DFT results

crystal; symmetry; case; method; remark; result; observed
gray arsenic; R3̄m; (112̄0) facet, 5.7 Å film; DFT-PBE; -; calculated band gap 0.0 eV; bulk As (amorphous): band gap 1.18 eV (300 K)
barium antimonate; P3̄1m; Si replacing Sb, 1 in 6; DFT-PBEsol; -; "total spin magnetic moment of the cell 1 μ_B; maximum local spin moment 0.132 μ_B"; -
Ag; -; (111) film, about 10 Å thick; DFT-PBEsol; -; D(E) averaged from about 0.2 eV below to about 0.2 eV above EF 0.295 states/eV per atom; -
WMoSi4; Cmme; (110) surface, 7.9 Å film; DFT-PBE; -; "average nearest-neighbor distance 2.475 Å; extent of the slab's atomic coordinates along the surface normal 7.394 Å; minimum distance between any two atoms 2.358 Å"; -
CoPdNi; P3m1; -; DFT-PBEsol; -; "a-axis length 2.591 Å; c lattice constant 6.195 Å"; -
ordered In₀.₇₅Ga₀.₂₅N; Cm; (010) facet, 5.2 Å film; DFT-PBEsol; -; electron affinity (EA) 4.8 eV; -
ordered MgS₀.₅Te₀.₅; P3m1; neutral Mg vacancy (next to 1 S and 3 Te), 36-atom cell, from the pure elements; MACE-MPA-0 (machine-learned potential); -; formation enthalpy 2.9 eV; -
orthorhombic platinum monogermanide; -; -; DFT (LDA); -; formation energy from the elements -0.5 eV/atom; formation enthalpy -90.79 kJ/mol, or -0.4705 eV/atom (direct synthesis calorimetry)
hexagonal close-packed manganese; -; (0001) facet, 12.0 Å film; DFT-PBEsol; doubtful; E_surf 3.0 J m-2; -
WMoSe4; C2/m; -; r2SCAN+D3(BJ); -; calculated band gap 1.0 eV; Mo0.5W0.5Se2 (monolayer, P63/mmc): optical gap 1.57 eV (monolayer, 300 K, photoluminescence)
Li-Ga compound Li₂Ga; Cmcm; -; DFT-r2SCAN; -; D(E) averaged from about 0.4 eV below to about 0.4 eV above EF 0.224 states/eV per atom; -
HfPt₂Se₃Te₃; P3m1; La replacing Hf, 1 in 4; PBE+D3(BJ); doubtful: the average over energy may be far from the value at the Fermi level itself, and can even change the other way; D(E) averaged from about 0.4 eV below to about 0.4 eV above EF 0.262 states/eV per atom; -